First-principles data

- CaGeBr5Cl, free-standing 2D crystal: LDA E_vac − E_VBM 7.5 eV
- ZnCd2MgO4 (P3m1, trigonal): HSE06@PBE calculated bandgap 1.8 eV
- zinc-blende CdS, at 8 GPa: PBE V/N 23 Å³/atom; vs expt.: CdS (F-43m) at ambient pressure: volume 24.81 Å³/atom (diffraction)
- Ga3InAl2As6 (P31m, trigonal), +0.8% biaxial strain in the (0001) plane: PBE+D3(BJ) CBM effective mass 0.04 m0
- Sn3MoS8 (R-3m, rhombohedral): AM05 DOS within ~0.4 eV of E_F 0.461 states/eV per atom
- In2NiS4 (Fd-3m, cubic), -2.25% uniaxial strain along [111]: PBE magnetic moment 0.2 μB per atom
- Cu2O (Pn-3m, cubic), +0.75% biaxial strain in the (001) plane: GW (G₀W₀@PBE) calculated lowest direct bandgap 1.111 eV; vs expt.: unstrained Cu2O (cuprite, Pn-3m): band gap 2.2 eV
- AlBN2 (P-62m, hexagonal), at 1 GPa: HSE06@PBE calculated bandgap 3.6 eV
- GaAlSb2 (Cm), +6.75% shear strain between [100] and [010]: PET-MAD-S 1.6 (machine-learned potential) strain energy per atom 9.106 meV per atom, shear stress component 1.546 GPa
- NiCoFeV (Pmmm, orthorhombic): SevenNet-0 (machine-learned potential) (remark: without LO-TO splitting) maximum zone-center phonon frequency (no LO-TO splitting) 232 1/cm
- Zr3NbMo2N6 (Cm): r²SCAN V/N 11 Å³/atom
- WMoS2Te2 (P-6m2, hexagonal), +1.5% biaxial strain in the (0001) plane: MACE-MPA-0+D3(BJ) (machine-learned potential) (remark: without LO-TO splitting) maximum zone-center phonon frequency (no LO-TO splitting) 398 1/cm
- Pd (Fm-3m): r²SCAN elastic stiffness c44 64.80 GPa, ν (Hill average) 0.395, v_L (polycrystal) 4.554 km s⁻¹, transverse elastic wave velocity in the polycrystal 1.895 km s⁻¹, Debye temperature from elastic constants 259.1 K; vs expt.: C44 71.37 GPa (single crystal, 293 K, ultrasonic), Poisson's ratio 0.39 (296 K, annealed), longitudinal speed of sound 4372 m/s (polycrystal, 293 K), transverse speed of sound 1.958 km/s (298 K, quasi-isotropic), Debye temperature 275 K (fcc, 298 K, calorimetric)
- ZnMgGe2O6 (R3, rhombohedral), +1.6% uniaxial strain along [0001]: PBEsol strain energy per atom 1.679 meV per atom, axial stress under uniaxial loading (tensile positive) 3.719 GPa
- Zr3CN2 (Immm, orthorhombic), +3.6% shear strain between [001] and [010]: r²SCAN DOS within ~0.2 eV of E_F 0.274 states/eV per atom, strain energy per atom 7.938 meV per atom, shear stress component 5.689 GPa
- Ru4Ge3Si (R3, rhombohedral), -2% biaxial strain in the (0001) plane: HSE06@PBE (remark: doubtful: the k-points may have missed a band edge, or a crossing of bands) calculated bandgap 0.2 eV